scheelite GeO4Zr (biaxial ε∥ = +1.5%, (001) plane) was studied in DD-r2SCANH, where its computed minimum direct band gap equals 6.543 eV.

Within HSEsol, CsN3 (space group R-3m) is found to have a computed minimum direct band gap of 5.418 eV.

BaO2 (space group Cmcm) was studied in HSE06, where its computed minimum direct band gap equals 4.484 eV.

O4Sn3Zn (space group Amm2) was studied in LDA, where its computed minimum direct band gap equals 1.971 eV.

Br5ILi2Te (space group Cm) (+1% uniaxial strain parallel to [100]) was studied in HSE06+D3, where its computed minimum direct band gap equals 2.813 eV, its E(ε) − E(0) equals 0.272 meV/atom and its σ (uniaxial, tension positive) equals 0.299 GPa.

Experiment gives unstrained Si (Cmcm) a smallest direct gap of 1.39 eV (powder, optical absorption edge). open-framework Si (Si24) (space group Cmcm) (biaxial ε∥ = -0.5%, (010) plane) was studied in PBEsol, where its computed minimum direct band gap equals 0.475 eV.

RuTeTi (space group F-43m) was studied in r2SCAN, where its computed minimum direct band gap equals 1.644 eV.

ordered In0.5Al0.5Sb (space group Pmm2) was studied in MS1, where its computed minimum direct band gap equals 0.727 eV.

In experiments on unstrained Se2W (2H, P63/mmc), the smallest direct gap is 1.78 eV (single crystal, 117 K, A exciton series limit, n = 2 to 5, thickness above 200 nm, exciton absorption series). 2H-Se2W (space group P63/mmc) (biaxial ε∥ = +1.5%, (0001) plane) was studied in LDA, where its computed minimum direct band gap equals 1.309 eV.

MgV2O6 (space group C2/m) (-2.4% uniaxial strain along [100]) was studied in PBE0-1/3 (remark: doubtful: a label or description may not fit the structure that was computed), where its computed minimum direct band gap equals 5.897 eV.

BaCa2OSb2Sr (space group I4mm) was studied in PBEsol0, where its computed minimum direct band gap equals 1.813 eV, its G_VRH equals 31.56 GPa, its VRH-averaged elastic modulus E equals 77.26 GPa, its elastic stiffness constant C11 equals 94.92 GPa, its elastic stiffness constant C12 equals 34.16 GPa and its elastic stiffness constant C13 equals 24.40 GPa.

Within DD-RSH-CAM, CaSn2Te3 (space group P-3m1) is found to have a computed minimum direct band gap of 0.839 eV.

Measurements on BaZr0.5Sn0.5O3 (alloy, Pm-3m) find a band gap of 4.2 eV (UV-vis diffuse reflectance at room temperature). Within optB88-vdW, Ba2O6SnZr (space group Fm-3m) is found to have a computed minimum direct band gap of 3.935 eV.

Within PBEsol+D3(BJ), CaF6Sn (space group P312) is found to have a computed minimum direct band gap of 5.684 eV.

Within rVV10, Sr2CdI6 (space group P-31m) (at 4.5 GPa) is found to have a computed minimum direct band gap of 1.721 eV.

In the lab, MoTe2 (P63/mmc) at ambient pressure shows a smallest direct gap of 1.06 eV (spectroscopic ellipsometry). Within r2SCAN+rVV10, 3R-MoTe2 (space group R3m) (at 6 GPa) is found to have a computed minimum direct band gap of 1.295 eV.

CaO4Te (space group P2/c) (same cell size and shape as CaWO4) was studied in HSE06, where its computed minimum direct band gap equals 4.117 eV.

Within HSE06, AsB6N2P2Sb (space group P1) is found to have a computed minimum direct band gap of 1.601 eV.

Within MGGAC, AuGaSe2 (space group P42/m) (biaxial ε∥ = -1%, (110) plane) is found to have a computed minimum direct band gap of 3.394 eV.

Within PBEsol, LuCN2F (space group Cmcm) (on the lattice of LaCN2F) is found to have a computed minimum direct band gap of 3.246 eV.

AlHNaP (space group P63mc) (at a pressure of 10 GPa) was studied in AM05, where its computed minimum direct band gap equals 2.899 eV.

Cd2HgS6Zn3 (space group P3m1) (under biaxial strain of +2% in the (10-10) plane, other dimensions fixed) was studied in GLLB-SC, where its computed minimum direct band gap equals 1.694 eV.

Experiment gives Ca3GeO (Imma) a band gap of 0.8 eV (powder, diffuse reflectance). Within B3PW91, cubic antiperovskite Ca3GeO (space group Pm-3m) is found to have a computed minimum direct band gap of 0.864 eV.

Within HISS+SOC, Ga4AlSb4As (space group I-4m2) is found to have a computed minimum direct band gap of 0.994 eV and a directional harmonic mean hole mass ⟨1/mh*⟩⁻¹ of 0.116 m_e.

Al3BP4 (space group Pmm2) was studied in M05, where its computed minimum direct band gap equals 2.620 eV.

As measured, SiC (3C, F-43m) has a smallest direct gap of 5.8 eV (X5v-X1c critical point transition, assigned with band calculation, reflectivity). 10H-SiC (space group P3m1) was studied in r2SCAN, where its computed minimum direct band gap equals 3.537 eV.

Within GW (G0W0@HSE06), Li2TlAsCl6 (space group R-3) is found to have a computed minimum direct band gap of 4.939 eV.

BeZn3S4 (space group P-43m) was studied in PBEsol, where its computed minimum direct band gap equals 2.778 eV.

H2IRb (space group Pmmn) (same cell size and shape as CsH2I) was studied in rVV10, where its computed minimum direct band gap equals 4.075 eV.

Within PBEsol, ordered Ba0.2Ca0.8Te (space group C2/m) (biaxial ε∥ = -4.5%, (001) plane) is found to have a computed minimum direct band gap of 1.715 eV.

Al2As5Ga4Sb (space group P3m1) was studied in HSE06, where its computed minimum direct band gap equals 0.692 eV, its directional harmonic mean hole mass ⟨1/mh*⟩⁻¹ equals 0.244 m_e, its G_VRH equals 42.58 GPa, its VRH-averaged elastic modulus E equals 105.8 GPa, its elastic stiffness constant C11 equals 129.6 GPa and its elastic stiffness constant C12 equals 42.41 GPa.

Within r2SCAN+D4, In2TeSe (space group P-6m2) is found to have a computed minimum direct band gap of 0.409 eV.